DFT results

## tetragonal Hf₃O₁₂Pb₄Ru (space group P4/mmm, no. 123)
DFT (r2SCAN) results
DOS within ~0.4 eV of EF: 0.221 states/eV per atom

## monoclinic Au₅Mo (space group P2/m, no. 10), (001)-plane biaxial strain: -1.6%
DFT-PBEsol results
DOS within ~0.4 eV of EF: 0.863 states/eV per atom
largest local spin magnetic moment μ_spin: 1.133 μ_B
ΔE vs. the undeformed cell: 2.620 meV/atom
avg. in-plane stress (+ = tension): -1.381 GPa

## Zr2TiCo3Cu6 (space group Fmmm), +1.6% biaxial strain in the (001) plane
optB88-vdW results
DOS within ~0.4 eV of EF: 0.374 states/eV per atom

## Sr2Ca2Ga3GeN4 (space group Pm)
DFT-PBEsol results
DOS within ~0.4 eV of EF: 0.175 states/eV per atom

## VSn4S4Se6 (space group P3m1)
MGGAC results
DOS within ~0.4 eV of EF: 0.182 states/eV per atom
near-EF spin polarization: 76.33 %
largest local spin magnetic moment μ_spin: 1.561 μ_B

## trigonal C₆Ge₂Si₅Sn₃ (space group P3m1, no. 156), (0001)-plane biaxial strain: -0.8%
TM results
DOS within ~0.4 eV of EF: 0.154 states/eV per atom

## orthorhombic Ge₄Hf₃Pt₄ (space group Immm, no. 71)
DFT-PBEsol results
DOS within ~0.4 eV of EF: 0.320 states/eV per atom

## trigonal Br₃Cs₂I₃Mo (space group P3̄m1, no. 164)
r2SCAN+rVV10 results
DOS within ~0.4 eV of EF: 0.481 states/eV per atom
near-EF spin polarization: 76.44 %
largest local spin magnetic moment μ_spin: 1.939 μ_B

## Tl4Sb3PS4 (space group Cm)
DFT (LDA) results
DOS within ~0.4 eV of EF: 0.211 states/eV per atom

## trigonal Se₆Te₄Zr₅ (space group P3̄m1, no. 164), (0001)-plane biaxial strain: +0.5%
HSE12s+SOC results
DOS within ~0.4 eV of EF: 0.193 states/eV per atom

## orthorhombic Cu₃S₄Sb (space group Amm2, no. 38), atomic ordering with Imm2 symmetry
hybrid DFT (HSE06) results
remark: doubtful: a label or description may not fit the structure that was computed
DOS within ~0.4 eV of EF: 0.323 states/eV per atom

## monoclinic HfSi₈Ti₂Zr (space group Pm, no. 6)
DFT (r2SCAN) results
DOS within ~0.4 eV of EF: 0.264 states/eV per atom

## monoclinic AgBi₂In₈ (space group C2/m, no. 12)
vdW-DF-cx results
DOS within ~0.4 eV of EF: 0.436 states/eV per atom

## orthorhombic AgAu₄In₆Sr₂Y₄Zn (space group Imm2, no. 44), at the lattice parameters of Ca₂Y₄Au₄ZnAgIn₆
hybrid DFT (HSE06) results
DOS within ~0.4 eV of EF: 0.285 states/eV per atom

## Zn4Pb3SiAs8 (space group C2)
DFT-PBEsol results
DOS within ~0.4 eV of EF: 0.163 states/eV per atom

## TiNi4Zn2Ge (space group P4/mmm), P4/mmm order with 33% unlike pairs
DFT-PBEsol results
DOS within ~0.4 eV of EF: 0.675 states/eV per atom
E − E(P4/mmm order, 100% unlike pairs): -43.49 meV/atom

## orthorhombic AsBiGa₂Sn₄ (space group Aem2, no. 39), (001)-plane biaxial strain: +2.4%
DFT (r2SCAN) results
DOS within ~0.4 eV of EF: 0.130 states/eV per atom
ΔE vs. the undeformed cell: 7.404 meV/atom
avg. in-plane stress (+ = tension): 1.512 GPa

## tetragonal Ba₄InSn₈TlZn₆ (space group I4̄2m, no. 121)
HSE03 results
remark: doubtful
DOS within ~0.4 eV of EF: 0.212 states/eV per atom

## wolframite-type FeO₄W
r2SCAN+SOC results
DOS within ~0.4 eV of EF: 0.413 states/eV per atom
largest local spin magnetic moment μ_spin: 3.711 μ_B
highest atom-resolved orbital moment mL in absolute value: 0.073 μ_B
experimental value: ordered moment 4.75 μB (for Fe, 30 K, neutron powder diffraction)

## rhombohedral Al₄C₅Zr₂ (space group R3̄m, no. 166), uniaxial strain ∥ [11̄00]: +1.5%
DFT-PBEsol results
DOS within ~0.4 eV of EF: 0.175 states/eV per atom
ΔE vs. the undeformed cell: 2.673 meV/atom
applied uniaxial stress (σ > 0 for tension): 4.855 GPa

## tetragonal LaMn₁₂ (space group I4/mmm, no. 139)
hybrid DFT (HSE06) results
DOS within ~0.4 eV of EF: 0.639 states/eV per atom
near-EF spin polarization: -55.90 %
largest local spin magnetic moment μ_spin: 4.154 μ_B

## Cu2ZnSnSeTe3 (space group Ama2)
DFT (r2SCAN) results
DOS within ~0.4 eV of EF: 0.128 states/eV per atom

## monoclinic CoCu₁₀Ru (space group Cm, no. 8), atomic ordering with Cm symmetry
hybrid DFT (HSE06) results
DOS within ~0.4 eV of EF: 0.339 states/eV per atom
near-EF spin polarization: -13.45 %
largest local spin magnetic moment μ_spin: 2.020 μ_B

## VMoCu14 (space group Imm2), on the lattice of VMoNi14
hybrid DFT (HSE06) results
DOS within ~0.4 eV of EF: 0.258 states/eV per atom
near-EF spin polarization: -5.08 %
largest local spin magnetic moment μ_spin: 2.112 μ_B